{"formula": "ordered Mg₀.₄Cd₀.₆Se", "sg": "R3̄m, #166", "xc": "HSE", "lattice parameter a [Å]": 3.964, "c-axis length [Å]": 48.54, "calculated density [g cm⁻³]": 5.890, "average nearest-neighbor distance ⟨dNN⟩ [Å]": 2.787, "minimum first-shell distance around Se [Å]": 2.759, "longest Se–neighbour distance in the first coordination sphere [Å]": 2.835}
{"formula": "LiIn₂AsS₂", "sg": "I4̄m2, #119", "xc": "PET-OMat-S (machine-learned potential)", "isotropic shear modulus μ (Hill approximation) [GPa]": 19.84, "VRH-averaged elastic modulus E [GPa]": 50.85, "C11 [GPa]": 81.19, "C12 [GPa]": 16.91, "C13 [GPa]": 29.05, "C33 [GPa]": 44.96}
{"formula": "ordered Cd₀.₇₅Zn₀.₂₅S", "sg": "P3m1, #156", "xc": "HSE", "calculated band-gap energy [eV]": 2.33}
{"formula": "zinc-blende BP", "sg": "F-43m", "experimental value": "BP (F-43m): smallest direct gap = 4.25 eV (film, photo- and electroreflectance)", "xc": "HSE", "calculated minimum direct band gap [eV]": 4.360}
{"formula": "WPd₃", "sg": "I4/mmm, #139", "case": "at 5 GPa", "xc": "SG4", "DOS near EF (about ±0.2 eV) [states/eV per atom]": 0.632, "avg. Fermi velocity vF [10⁵ m/s]": 3.975}
{"formula": "Zr2InC", "sg": "R3m", "xc": "HSE", "atomic volume [Å³ per atom]": 18.2}
{"formula": "HfZrSe₂Te₂", "sg": "P3m1, #156", "xc": "r²SCAN", "remark": "doubtful: it includes the strain energy of another functional's geometry", "formation energy from the elements [eV/atom]": -1.29}
{"formula": "Sc₂AsS", "sg": "C2/m, #12", "xc": "TPSS", "DOS near EF (about ±0.4 eV) [states/eV per atom]": 0.403}
{"formula": "Si₃C", "sg": "R3m, #160", "case": "at 10 GPa", "xc": "GGA-PBEsol", "DOS near EF (about ±0.2 eV) [states/eV per atom]": 0.238, "avg. Fermi velocity vF [10⁵ m/s]": 9.295, "intraband plasma frequency ωp (isotropic average) [eV]": 6.699, "ħω_p,ab [eV]": 6.912, "Drude plasma energy ħω_p along the c axis [eV]": 6.250, "product of resistivity and electron mean free path, averaged over directions [10⁻¹⁶ Ω m²]": 10.99}
{"formula": "Ga₂AlP₃", "sg": "I4̄m2, #119", "xc": "r²SCAN", "remark": "without LO-TO splitting", "highest-frequency Γ mode without LO–TO splitting [cm-1]": 454}
{"formula": "AuPS₂", "sg": "Pm, #6", "xc": "SevenNet-l3i5+D3(BJ) (machine-learned potential)", "remark": "doubtful: it relaxed to a cell whose proportions differ from the given one's by over 8%; without LO-TO splitting", "highest-frequency Γ mode without LO–TO splitting [cm-1]": 557}
{"formula": "InAl₄As₂Sb₃", "sg": "Cm, #8", "xc": "r²SCAN-L", "atomic volume [Å³ per atom]": 27.5}